crystal, space group, case, functional, result, expt.
LuRuGe, Pnma, -, r²SCAN, cell volume per atom 17.9 Å3/atom, volume 17.81 Å³/atom (diffraction)
Hf5Co, Cmcm, -, r²SCAN, rigidity modulus 50 GPa; E-modulus 132 GPa, -
Ti2TaSn, Fm-3m, (331) surface, r²SCAN, vacuum work function 4.06 eV, -
Zn2V4O9, P-1, -, r²SCAN+U, formation energy from the elements -2.25 eV/atom, -
Na2PtTe2, Cmc2_1, -, r²SCAN+rVV10, first-step O2 uptake by mass 5.4 %, -
CsMgI3, P6_3/mmc, -, r²SCAN+U, magnetic moment per atom 0.00 Bohr magnetons per atom, -
K2S3O6, Pnma, -, r²SCAN, formation energy from the elements -1.60 eV/atom, "formation enthalpy -1678.2 kJ/mol (K5_1 type, 298 K)"
NiPt8, I4/mmm, -, r²SCAN, formation energy from the elements -0.05 eV/atom, -
CsHS2O7, P-1, (011) surface, r²SCAN+rVV10, surface energy σ 0.24 J m⁻², -
CaZnGe, P-6m2, -, the RPA on formation and cohesion (on r²SCAN's orbitals), RPA cohesive energy 2.70 eV/atom; ΔE_f^RPA -0.523 eV/atom, -
2H-PbI2, P-3m1, (01-12) surface, r²SCAN+rVV10, surface energy σ 0.20 J m⁻², -
TiV5, P-1, (120) surface, r²SCAN, surface energy σ 2.24 J m⁻², -
Lu6Ni2Sn, Immm, "(100) surface, spin-restricted", r²SCAN, surface energy σ 1.27 J m⁻², -
claudetite (As2O3), P2_1/c, -, G0W0 from r²SCAN (with r²SCAN's spin-orbit coupling added), "theoretical smallest direct gap from G0W0 with spin-orbit coupling 6.16 eV; theoretical E_g,dir − E_g (G0W0+SOC) 0.16 eV", -
fluorite-type CoSi2, Fm-3m, -, r²SCAN, cell volume per atom 12.5 Å3/atom, volume 12.87 Å³/atom (diffraction)
Na3InCl6, P-31c, -, r²SCAN+rVV10, cell volume per atom 24.7 Å3/atom, -
TiFeAs, Pnma, "double counting: fixed, bands: pbesol, kelvin: 600", "PBEsol+DMFT at 600 K with a fixed double counting, paramagnetic", paramagnetic DMFT band gap 0.0 eV; DMFT quasiparticle mass enhancement m*/m_b 2.61; Sommerfeld coefficient γ per formula unit from DMFT 34.6 mJ/(mol K²); local magnetic moment at long times in dynamical mean-field theory 1.24 μB; largest instantaneous local magnetic moment along one axis from DMFT 2.05 μB, -
monoclinic Ga2S3, Cc, -, HSEsol, magnetic moment per atom 0.00 Bohr magnetons per atom, -
CCl2F2, Fdd2, -, r²SCAN+rVV10, rigidity modulus 3 GPa; E-modulus 9 GPa, -
ScPdBi, P6_3/mmc, -, r²SCAN, formation energy from the elements -0.64 eV/atom, -
anti-Ruddlesden–Popper Ca4As2O, I4/mmm, -, r²SCAN, theoretical VBM–CBM gap 1.58 eV, -
Mo2Te3Se, P3m1, (11-20) surface, r²SCAN+rVV10, surface energy σ 1.28 J m⁻², -
Co3Ru, P-6m2, -, r²SCAN, cell volume per atom 11.6 Å3/atom, -
V3O7, C2/c, -, r²SCAN+U, rigidity modulus 50 GPa; E-modulus 125 GPa, -
Hf20Si12B, P2/m, -, r²SCAN, rigidity modulus 97 GPa; E-modulus 240 GPa, -
Fe2AlB2 MAB phase, -, (041) surface, r²SCAN, vacuum work function 4.65 eV, -
Y3GaO6, Cmc2_1, -, the RPA on the volume (on r²SCAN's orbitals), volume in the random-phase approximation 13.15 Å3/atom, -
CaRu2B2, I4/mmm, spin-restricted, r²SCAN, cell volume per atom 15.5 Å3/atom, -
ScMn2BC, Cmcm, -, r²SCAN, K_0 170 GPa, -
anti-K2NiF4-type Ba4Sb2O, -, -, HSE, theoretical VBM–CBM gap 1.19 eV, -
KNa4Cl5, C2/m, -, r²SCAN+rVV10, magnetic moment per atom 0.00 Bohr magnetons per atom, -
beta-Zn2P2O7, -, -, r²SCAN, cell volume per atom 10.8 Å3/atom, "Zn2P2O7 (C2/c): volume 11.02 Å³/atom (350 K, diffraction)"